Calculated properties

- InHgCs₂Br₆ (P4/mmm): SevenNet-l3i5 (machine-learned potential) lowest zone-centre optic mode frequency (negative when imaginary) 20.01 cm^-1
- Sn₂CaSrO₆ (P4/mmm): MACE-MPA-0 (machine-learned potential) lowest zone-centre optic mode frequency (negative when imaginary) -198.1 cm^-1
- Ni₂LaGe₂ (I4/mmm): AM05 calculated band gap 0.00 eV; vs expt.: band gap = 0 eV (a metal, no gap)
- Nb₂CP (Pmc2₁), pressurized to 4.5 GPa: optB88-vdW cell volume per atom 14.2 A^3/atom
- ordered GaSe₀.₇₅S₀.₂₅ (P3m1), -1% equibiaxial strain in (0001): PBE+D3(BJ) electron band mass 0.14 m_0
- ordered GaTe₀.₅Se₀.₅ (P-3m1), -2% equibiaxial strain in (0001): PBE+D3 calculated minimum direct energy gap 0.763 eV; vs expt.: GaTe0.5Se0.5 (alloy, monoclinic, C2/m): band gap = 1.8 eV (nanostructure, photoluminescence)
- CuGaRbAs₂ (P-4m2), pressurized to 2 GPa: rSCAN (remark: doubtful) density of states within about 0.2 eV of the Fermi energy 0.188 states/eV per atom
- SnCd₄SiO₈ (I-4), +1.5% uniaxial deformation along [001]: RPBE cell volume per atom 16.2 A^3/atom
- SnPtLa₂O₆ (R-3): MACE-MPA-0 (machine-learned potential) lowest zone-centre optic mode frequency (negative when imaginary) -70.25 cm^-1
- hexagonal vanadium diboride: PET-OMat-S (machine-learned potential) B0 275 GPa; vs expt.: bulk modulus = 286 GPa
- Li2FeCoO4 (P2/m): AM05 (remark: doubtful: it includes the strain energy of another functional's geometry) E − E(C2/m) 7.58 meV/atom
- Ag2ZnSnTe4 (Fmm2): PBEsol calculated density 6.054 g cm⁻³, mean nearest-neighbour (NN) spacing 2.693 Å